DFT results

Within GGA-PBE, As2Ga3P in No. 8 is found to have an average volume per atom of 22.7 Å³/atom.
HfO4V in No. 109 was studied in GGA-PBEsol, where its average volume per atom equals 11.0 Å³/atom.
Within r2SCAN+rVV10, PtSe4Zr in No. 164 is found to have an average volume per atom of 23.6 Å³/atom.
HfSi4TiV2 in No. 25 (P = 10 GPa) was studied in LDA, where its average volume per atom equals 13.0 Å³/atom.
ordered Ta0.6Nb0.4N in No. 38 (biaxially strained by -0.5% in the (001) plane) was studied in r²SCAN, where its average volume per atom equals 10.7 Å³/atom.
AgCd2Zn in No. 225 was studied in r²SCAN, where its average volume per atom equals 18.2 Å³/atom.
Within GGA-PBE, rock-salt indium nitride is found to have an average volume per atom of 13.2 Å³/atom. Experiment gives InN (P63mc) a volume of 15.39 Å³/atom (diffraction).
Within EAM (force field), hexagonal Mg2Ni in P6222 (-1% uniaxial strain along [0001]) (remark: doubtful: it relaxed to a cell whose proportions differ from the given one's by over 8%) is found to have an average volume per atom of 19.1 Å³/atom. As measured, unstrained Mg2Ni (P6222) has a volume of 17.17 Å³/atom (diffraction).
Within r²SCAN, AlBBaF2O3 in No. 190 ([0001] axis strained uniaxially by +1.5%) is found to have an average volume per atom of 12.2 Å³/atom. In the lab, unstrained AlBBaF2O3 (P63/m) shows a volume of 12.12 Å³/atom (diffraction).
tausonite (strontium titanate) (biaxially strained by -2.4% in the (110) plane) was studied in MACE-MPA-0+D3(BJ) (machine-learned potential), where its average volume per atom equals 11.6 Å³/atom. In experiments on unstrained SrTiO3 (Pm-3m), the volume is 11.91 Å³/atom (diffraction).
Within PET-OMAD-S (machine-learned potential), MgW in No. 65 (biaxially strained by -1.5% in the (001) plane) is found to have an average volume per atom of 16.2 Å³/atom. Measurements on unstrained MgW (P2/c) find a volume of 32.58 Å³/atom (diffraction).
Within GGA-PBE, MgZnO2 in R-3m (-1.6% biaxial strain in the (0001) plane) is found to have an average volume per atom of 9.7 Å³/atom.
Within r²SCAN, C3MoNbTa in No. 156 is found to have an average volume per atom of 10.9 Å³/atom.
Within GGA-PBEsol, BaCu4O4Pb in No. 119 is found to have an average volume per atom of 15.5 Å³/atom.
SnC (tin carbide) in No. 186 (biaxially strained by +1% in the (0001) plane) was studied in GGA-PBEsol, where its average volume per atom equals 16.1 Å³/atom.
Within GGA-PBE, Ti4H5 in P-42m (+1.5% biaxial strain in the (001) plane) is found to have an average volume per atom of 9.2 Å³/atom.
MoN6Ta5 in No. 187 (biaxially strained by +2.4% in the (0001) plane) was studied in r²SCAN, where its average volume per atom equals 11.1 Å³/atom.
Within GGA-PBEsol, CoNi3Si4 in Pm is found to have an average volume per atom of 11.8 Å³/atom.
Within PET-OMat-S (machine-learned potential), Ba2Fe3LaO9 in No. 164 is found to have an average volume per atom of 12.7 Å³/atom.
Within GGA-PBEsol, Sn7Si in Cm (+1.5% biaxial strain in the (001) plane) is found to have an average volume per atom of 33.3 Å³/atom.
Within PET-MAD-S 1.6+D3(BJ) (machine-learned potential), ordered Sn0.25Si0.25Ge0.5 in No. 156 ([11-20] axis strained uniaxially by +2.4%) is found to have an average volume per atom of 25.1 Å³/atom.
A15 V3Ga in Pm-3n (at 4 GPa) was studied in GGA-PBEsol, where its average volume per atom equals 12.9 Å³/atom.
Within LDA, ordered NiGe0.25Si0.75 in No. 6 ([100] axis strained uniaxially by +1%) is found to have an average volume per atom of 11.8 Å³/atom.
Within GGA-PBE, IrCoGeSi in P21 (-3% biaxial strain in the (001) plane) is found to have an average volume per atom of 13.0 Å³/atom.